DFT results

## rhombohedral indium monotelluride in R3m, 2D slab, 1 monolayer
PBE+D3(BJ) results
ionization energy: 5.46 eV

## rutile-type zinc fluoride (110) surface, film thickness 13.6 Å
DFT (r2SCAN) results
mean distance to the nearest neighbour: 1.989 Å
distance between the film's outermost nuclei: 12.71 Å
shortest distance between two atoms: 1.934 Å

## SnGeSSe in Pm, sheet, 2 layers
DFT (LDA) results
remark: doubtful
electron affinity: 4.18 eV

## rhombohedral La2GeBr2 in R-3m, 2D slab, 2 ML
BLYP+D3 results
ionization energy: 4.40 eV

## trigonal HfSiC2 in P3m1
DFT-PBEsol results
remark: doubtful: it includes the strain energy of another functional's geometry
formation energy: -0.02 eV/atom

## trigonal Ga3PSb2 in P3m1, neutral Ga on the Sb site (Ga_Sb) (site 2 of 2), relative to the pure elements, supercell of 24 atoms
DFT (LDA) results
remark: doubtful: it includes the strain energy of another functional's geometry
formation energy: 0.96 eV

## monoclinic KO3Cl in P21/m, (010) surface, 11.2 Å film
revTPSS results
remark: doubtful: it includes the strain energy of another functional's geometry
surface energy: 0.15 J/m2

## CrB-type NiHf (001) surface, film thickness 6.0 Å
DFT-PBEsol results
surface energy: 2.30 J/m2

## NiBr2 in R-3m, sheet, 2 layers
DFT (LDA) results
net magnetic moment: 0.67 μB/atom

## alpha-lithium aluminate (11-20) surface in R-3m, film thickness 7.0 Å
DFT-PBE results
ionization energy: 5.60 eV

## trigonal ordered In0.5Al0.5P0.5Sb0.5 (11-20) surface in P3m1, film thickness 4.3 Å
DFT-PBEsol results
ionization energy: 5.37 eV

## Zn2SnSiN4 in Pc
DFT-PBEsol results
density: 5.889 g/cm³
mean distance to the nearest neighbour: 1.885 Å
lattice constant a: 5.254 Å
lattice constant b: 6.512 Å
lattice constant c: 5.498 Å
β of the conventional cell: 90.15 °

## monoclinic MgBaF2Cl2 in Cm, Se-for-Cl substitution (Se_Cl) (site 2 of 4), substitution level 1/8
DFT (r2SCAN) results
net spin moment of the cell: 1 μB
largest spin moment on one atom: 0.456 μB

## hexagonal titanium monosilicide (10-10) surface in P63/mmc, film thickness 8.9 Å
DFT (r2SCAN) results
remark: doubtful: it includes the strain energy of another functional's geometry
surface energy: 1.47 J/m2

## tetragonal HfSnO4 (110) surface in I41md, film thickness 4.8 Å
revPBE results
ionization energy: 7.46 eV

## TiSTe in P3m1, sheet, 3 layers
rVV10 results
remark: doubtful
work function: 5.21 eV

## ScInGaAlN4 in P2/m, neutral In-on-Al antisite, 32-atom cell, from the pure elements
PET-OMat-S (machine-learned potential) results
formation energy: 3.36 eV

## cubic sodium hydride in Fm-3m
DFT (r2SCAN) results
volume: 13.7 Å³/atom
experiment: volume 14.53 Å³/atom (diffraction)

## trigonal Sn3Ag5PdCo3 in P3m1
DFT-PBE results
remark: doubtful: it includes the strain energy of another functional's geometry
energy of mixing from Co4Ag5Sn3 and Pd4Ag5Sn3 in the P3m1 structure: 13.51 meV/atom

## rutile ruthenium dioxide (001) surface, film thickness 4.6 Å
DFT-PBEsol results
density of states within about 0.2 eV of the Fermi level: 0.677 states/eV per atom

## orthorhombic VTi2ZrHfN5 in Imm2
DFT-PBEsol results
mean distance from Hf to its 6 nearest neighbours: 2.178 Å

## monoclinic NiFeB2 (010) surface in P21/m, film thickness 7.5 Å
rev-vdW-DF2 results
remark: doubtful: it includes the strain energy of another functional's geometry
surface energy: 3.27 J/m2

## anatase hafnium oxide (110) surface, film thickness 7.1 Å
r2SCAN+rVV10 results
ionization energy: 6.24 eV

## monoclinic ordered CuHf0.5Zr1.5 in Cm
SevenNet-l3i5 (machine-learned potential) results
remark: doubtful: it relaxed to a cell whose proportions differ from the given one's by over 8%
volume: 19.5 Å³/atom

## trigonal Ga2InN3 in P3m1, neutral Ga vacancy (V_Ga) (site 1 of 4), 36-atom supercell
DFT-PBE results
mean outward shift of the defect site's first shell of neighbours: 0.330 Å
largest shift of a host atom: 0.362 Å

## LaGd3Pt4Bi4 in P-43m
DFT-PBE results
density: 11.56 g/cm³
mean distance to the nearest neighbour: 2.945 Å
lattice constant a: 6.839 Å
mean distance from Gd to its 4 nearest neighbours: 2.945 Å
mean distance from La to its 4 nearest neighbours: 3.012 Å

## MgTe, (11-20) film, about 9 Å thick
DFT-PBEsol results
ionization energy: 5.96 eV

## zirconium, (111) thin film, approx. thickness 10 Å, Ti instead of the outermost Zr
PW91 results
work function: 3.89 eV

## cubic BiPtTe in P213
PET-MAD-S 1.6 (machine-learned potential) results
volume: 25.4 Å³/atom

## Al2SeS in R3m, sheet, 1 layer
PBE+D3(BJ) results
electron affinity: 4.00 eV

## chalcopyrite GaP0.5As0.5 in I-42d
PET-OMat-S (machine-learned potential) results
volume: 22.3 Å³/atom

## rhombohedral Ga3GdO6 in R3
DFT (LDA) results
remark: doubtful
hole mass (harmonic mean over directions): 3.040 m_e